When RbMgSb in P4/nmm (at 1 gigapascals) is calculated with r2SCAN, the a-axis length is 4.836 Å, the c is 8.418 Å, the density is 3.906 g cm⁻³, the nearest-neighbor distance averaged over all atoms is 3.168 Å, the shortest Sb nearest-neighbour distance is 2.908 Å and the maximum first-shell bond length around antimony is 2.908 Å.

We ran TASK on K2CdSnS4 in I-42m and found that its effective mass of electrons is 0.80 m0.

When NbCo4Ag in F-43m is calculated with PET-OMat-S (machine-learned potential) (remark: without LO-TO splitting), the highest Γ-point phonon frequency is 340 cm^-1.

When CoMn in P4/mmm is calculated with r2SCAN, the mean density of states in a window of roughly ±0.4 eV centred on EF is 1.004 states/eV per atom, the spin polarization near EF is -68.19 % and the maximum site-projected spin moment is 3.678 μB.

When La2LuAlS6 in R3 is calculated with MACE-MPA-0 (machine-learned potential), the C44 is 29.73 GPa, the νH is 0.320, the isotropic aggregate VP is 4.449 km/s, the shear sound speed (polycrystalline) is 2.291 km/s and the θD from the mean sound velocity is 267.0 K.

When LaInGe in P3m1 is calculated with PBEsol, the C44 is 54.83 GPa, the νH is 0.251, the isotropic aggregate VP is 3.897 km/s, the shear sound speed (polycrystalline) is 2.247 km/s and the θD from the mean sound velocity is 250.8 K.

When wurtzite magnesium telluride (at 3 gigapascals) is calculated with r2SCAN, the a-axis length is 4.469 Å, the c is 7.284 Å, the density is 4.005 g cm⁻³, the nearest-neighbor distance averaged over all atoms is 2.733 Å, the shortest Te nearest-neighbour distance is 2.733 Å and the maximum first-shell bond length around tellurium is 2.739 Å. When MgTe (wurtzite, P63mc) at ambient pressure is measured, a = 4.53, c = 7.38 Å and the density is 3.86 g/cm³ (calculated (X-ray) density).

We ran r2SCAN+rVV10 on Mn3Ga2Al in Cmmm (shear strain of +4.5% between the [010] and [001] directions) and found that its mean density of states in a window of roughly ±0.2 eV centred on EF is 0.444 states/eV per atom, its spin polarization near EF is -35.46 %, its maximum site-projected spin moment is 2.959 μB, its E_strain is 8.597 meV per atom and its shear stress τ is 4.644 GPa.

We ran AM05 on CoNiAu2Sn8 in I4/mmm and found that its computed energy band gap is 0.00 eV.

When TaCuGaAl in Pmmm is calculated with LDA, the mean density of states in a window of roughly ±0.2 eV centred on EF is 0.235 states/eV per atom and the mean magnitude of the group velocity on the Fermi surface is 6.915 10⁵ m/s.

We ran r2SCAN+D3(BJ) on FeS in P4/nmm and found that its mean atomic volume is 15.7 Å^3/atom. As measured, FeS (P4/nmm) has a volume of 16.98 Å³/atom (diffraction).

We ran rVV10 on NiO in Fm-3m (remark: not the ground state) and found that its mean atomic volume is 9.6 Å^3/atom. Experiment gives NiO (Fm-3m) a volume of 9.12 Å³/atom (diffraction).